Cs2LiMnH6 in P-3m1 by CAM-B3LYP -> magnetic moment 0.2 μB per atom
ErRhIn5 in P4/mmm by MS1 -> reflectance at 589 nm 61.02 %, refractive index at a wavelength of 589 nm 3.087, optical extinction coefficient at a wavelength of 589 nm 3.870, refractive index at a wavelength of 193 nm 1.174, optical extinction coefficient at a wavelength of 193 nm 2.115
La2In2Ge2O in #139, constrained to the La2Y2Ge2O lattice by PBEsol+SOC -> electronic density of states near the Fermi level (within about 0.2 eV) 0.506 states/eV per atom
CdAlNO in #26 by LAK (remark: doubtful: it includes the strain energy of another functional's geometry) -> ΔHf -1.5 eV per atom
SnS in P21/m by RPA@r2SCAN -> ΔHf -0.6 eV per atom [observed: SnS (Pnma): formation enthalpy -100 kJ/mol]
Ti2MnFeIr2Al2 in #115 by rVV10 -> theoretical energy band gap 0.0 eV
TaNb3P8 in P1 by DFT (r2SCAN) -> atomic volume 16 Å³/atom
La4AsPTe2 in #25, -3% (001) biaxial strain, out-of-plane dimension fixed by DFT (r2SCAN) -> theoretical energy band gap 0.0 eV